We ran MACE-MPA-0 (machine-learned potential) on tetragonal strontium zirconate (I4/mcm, tetragonal) (-3% uniaxial strain along [110]) and found that its volume is 14.2 Å^3/atom. As measured, unstrained SrZrO3 (Pnma) has a volume of 13.79 Å³/atom (diffraction).
When SrZn13 (Fm-3c) (-1% biaxial strain in the (001) plane) is calculated with PBEsol, the volume is 15.3 Å^3/atom. Measurements on unstrained SrZn13 (Fm-3c) find a volume of 16.37 Å³/atom (diffraction).
We ran PET-MAD-S 1.6 (machine-learned potential) on Al2CuRh (P4mm, tetragonal) (+2% biaxial strain in the (001) plane) and found that its volume is 13.9 Å^3/atom.
When niobium diarsenide (Pa-3, cubic) is calculated with AM05, the volume is 20.9 Å^3/atom. When NbAs2 (C2/m) is measured, the volume is 18.01 Å³/atom (295 K, diffraction).
We ran LDA on O6Pb2SnTi (Pmm2, orthorhombic) (-0.75% biaxial strain in the (001) plane) and found that its volume is 12.7 Å^3/atom.
When Pb2ZrTiO6 (R3m) is calculated with PBE, the volume is 13.9 Å^3/atom.
We ran PET-OMAD-S (machine-learned potential) on AlGaInO6Sc (R3, rhombohedral) and found that its volume is 10.4 Å^3/atom.
We ran r2SCAN on NbCoSn (F-43m) and found that its volume is 17.4 Å^3/atom. Experimentally, NbCoSn (F-43m) has a volume of 17.53 Å³/atom (diffraction).
When geikielite (magnesium titanate) is calculated with PET-OMat-S (machine-learned potential), the volume is 10.5 Å^3/atom. In experiments on it, the volume is 10.26 Å³/atom (diffraction).
We ran PBE on PbSe2Zn (R3m, rhombohedral) and found that its volume is 31.5 Å^3/atom.
When PbSe5Sn4 (I4/mmm, tetragonal) is calculated with PET-OMat-S (machine-learned potential), the volume is 28.3 Å^3/atom.
We ran MACE-MPA-0+D3(BJ) (machine-learned potential) on BaClF (P4/nmm, tetragonal) (+0.75% biaxial strain in the (001) plane) and found that its volume is 23.8 Å^3/atom. In experiments on unstrained BaClF (P4/nmm), the volume is 23.56 Å³/atom (diffraction).
When WSSe (P-6m2) (+0.8% biaxial strain in the (0001) plane) is calculated with PBE+D3(BJ), the volume is 18.8 Å^3/atom.
When Sc2Ge2O7 (Fd-3m) is calculated with PBEsol, the volume is 10.1 Å^3/atom.
When iron digermanide (Fmmm, orthorhombic) (-2% biaxial strain in the (001) plane) is calculated with PBEsol, the volume is 13.4 Å^3/atom.
We ran r2SCAN on cubic cesium lead iodide and found that its volume is 51.2 Å^3/atom. Experiment gives CsPbI3 (Pnma) a volume of 44.51 Å³/atom (295 K, diffraction).